First-principles data

Crystal, Symmetry, Method, Result, expt.
YbB6, Pm-3m, r²SCAN+rVV10, longitudinal wave velocity vl 7.03 km s⁻¹; transverse sound velocity 3.96 km s⁻¹; θ_Debye 560 K, "Debye temperature 265 K (298 K, from elastic constants, derived from measured elastic constants)"
orthorhombic BiTaO4, -, rVV10, atomic volume 14 Å³/atom, volume 13.72 Å³/atom (diffraction)
fluorite-type CoSi2, -, OFR2, unit-cell parameter a 5.314 Å, "a = 5.36 Å (fluorite, 298 K)"
wurtzite ZnS, -, HSE06+D3, bulk modulus B 82 GPa, bulk modulus 80 GPa (energy-dispersive x-ray diffraction in a diamond anvil cell)
C14 HfMn2, P63/mmc, RPBE, atomic volume 15 Å³/atom, volume 14.79 Å³/atom (diffraction)
tetragonal FeTe, P4/nmm, revPBE, μ_spin(Fe) 2.55 μ_B, "ordered moment 2.3 μB (for Fe, approximate)"
Pb3Bi(PO4)3, Cc, HSE06+D3, calculated direct gap Eg^dir 5.18 eV, -
rock-salt SnTe, -, r²SCANh, calculated Eg 0.4 eV, band gap 0.18 eV (rock salt)